{"compound": "RbLiO", "space_group": "Pnma, #62", "method": "r²SCAN, averaged at 300 K", "direction-averaged hole mass [m_e]": 13.41}
{"compound": "NaSn2As2", "space_group": "R-3m, #166", "method": "r²SCAN, for the best-conducting or the mean polarisation", "photon energy at which the interband ε2 reaches 1 for the best-conducting or the mean polarization [eV]": 0.79, "lowest plasmon energy (best-conducting or mean polarization) [eV]": 0.63}
{"compound": "thiospinel CuTi2S4", "method": "DFT-PBEsol", "ΔEf [eV per atom]": -1.2}
{"compound": "In2AsSeI", "space_group": "Pmn21, #31", "method": "r²SCAN+rVV10", "average volume per atom [Å^3/atom]": 32}
{"compound": "Cs2HgO2", "space_group": "I4/mmm", "system": "carriers: electrons", "method": "PBEsol, with the gap widened to HSE06's", "electronic dielectric constant with a scissor shift to the HSE06 band gap": 3.0, "total (electronic + ionic) dielectric constant with the gap shifted to that of HSE06": 9.4}
{"compound": "Mg2HgTe3", "space_group": "P3m1, #156", "method": "r²SCAN+rVV10", "crystallographic density Dx [g/cc]": 5.17, "ΔE vs. competing phases [meV per atom]": 9, "atomization energy per atom [eV per atom]": 2.71}
{"compound": "Na7Cd", "space_group": "Fm-3m, #225", "method": "DFT-PBE", "average volume per atom [Å^3/atom]": 34}
{"compound": "SrPtP", "space_group": "P-6m2, #187", "system": "wavelength: 633, thickness: 10", "method": "r²SCAN, from the optical spectrum", "intraband plasma energy ħω_p [eV]": 5.11}
{"compound": "LaZn2In2", "space_group": "I4/mmm, #139", "method": "DFT-r2SCAN", "crystallographic density Dx [g/cc]": 7.35, "DOS at EF [per eV per atom]": 0.29}
{"compound": "Ce2RuN3", "space_group": "Immm", "method": "DFT-r2SCAN", "magnetic moment [Bohr magnetons per atom]": 0.0}
{"compound": "magnesium hydroxyfluoride", "space_group": "Pmn21, #31", "lab value": "Mg(OH)F (Pnma): volume 9.10 Å³/atom (diffraction)", "method": "DFT-r2SCAN", "average volume per atom [Å^3/atom]": 9}
{"compound": "MgAuGe", "space_group": "F-43m, #216", "method": "DFT-r2SCAN", "ΔEf [eV per atom]": -0.4}
{"compound": "LiAuBi", "space_group": "F-43m, #216", "method": "DFT-r2SCAN", "transparency bandwidth above the lowest plasmon energy [eV]": 0.00, "bandwidth of hyperbolic dispersion [eV]": 0.00, "metric chroma (C*)": 17, "lightness in CIE L*a*b* colour space": 71, "a* (redness/greenness)": 3, "b* value": 17}
{"compound": "AuGaCl4", "space_group": "Cmcm, #63", "method": "r²SCAN+rVV10", "average volume per atom [Å^3/atom]": 27}
{"compound": "platinum(II) sulfate", "space_group": "P42/m, #84", "method": "DFT-r2SCAN", "crystallographic density Dx [g/cc]": 5.87, "ΔE vs. competing phases [meV per atom]": -32, "atomization energy per atom [eV per atom]": 4.32}
{"compound": "magnesium metaborate", "space_group": "I-4, #82", "method": "DFT-HSE06", "calculated smallest direct gap [eV]": 8.87}